Computed values

| compound | space group | case | functional | remark | result | experimental value |
|---|---|---|---|---|---|---|
| trigonal CuAgCl₂ | No. 156 | - | SevenNet-0 (machine-learned potential) | - | shear modulus (Hill average) 7.02 GPa; Young's modulus (Hill average) 19.97 GPa; elastic constant C11 47.60 GPa; elastic constant C12 34.23 GPa; elastic constant C13 39.38 GPa; elastic constant C33 76.87 GPa | - |
| sulvanite-type TaCu₃Se₄ | No. 215 | - | rSCAN | doubtful: it includes the strain energy of another functional's geometry | energy of formation -0.60 eV per atom | - |
| monoclinic ordered Mg₀.₆Zn₀.₄O | No. 12 | - | SevenNet-0 (machine-learned potential) | - | shear modulus (Hill average) 77.82 GPa; Young's modulus (Hill average) 200.1 GPa | - |
| monoclinic ordered Bi₄Te₂.₅Se₀.₅ | No. 10 | - | PET-OMAD-S+D3(BJ) (machine-learned potential) | doubtful | energy of mixing from Bi4Te3 and Bi4Se3 in the R-3m structure -2.262 meV/atom | - |
| tetragonal MoNiSr₂O₆ | - | - | PW91 | - | largest spin moment on one atom 1.595 μB | ordered moment 1.88 μB (for Ni, at 20 K, by neutron diffraction, on a powder) |
| monoclinic Al₂In₃P₃As₂(010) surface | No. 8 | slab thickness = 8.2 Å | HSE06@PBE | - | calculated smallest direct gap 2.125 eV | - |
| orthorhombic ordered Zr₀.₂₅Ti₁.₇₅N | No. 38 | - | PBE | - | lattice constant a 6.144 Å; lattice constant b 7.013 Å; lattice constant c 7.181 Å; density 5.177 g/cm³; mean distance to the nearest neighbour 2.079 Å; shortest distance between two atoms 2.050 Å | - |
| rhombohedral Pb₂GaHg₂Pt(112̄0) surface | No. 166 | slab thickness = 9.5 Å | PBE | - | density of states within about 0.2 eV of the Fermi level 0.416 states/eV per atom | - |
| cubic ordered CdSe₀.₂₅S₀.₇₅ | No. 221 | - | WC | doubtful | density of states within about 0.4 eV of the Fermi level 0.106 states/eV per atom | - |
| cubic AuTa₅S | No. 216 | - | PBE | - | lattice constant a 12.61 Å | - |
| orthorhombic EuSrSiGe₃ | No. 44 | - | PBEsol | - | density of states within about 0.4 eV of the Fermi level 1.145 states/eV per atom; spin polarisation near the Fermi level 73.70 %; largest spin moment on one atom 6.505 μB; energy of mixing from SrEuGe4 and SrEuSi4 in the I-4m2 structure 5.062 meV/atom | - |
| BN | - | substitutional carbon impurity at the nitrogen site in a sheet, sublattice concentration 1/16 | PBE | - | net spin moment of the cell 1 μB; largest spin moment on one atom 0.184 μB | - |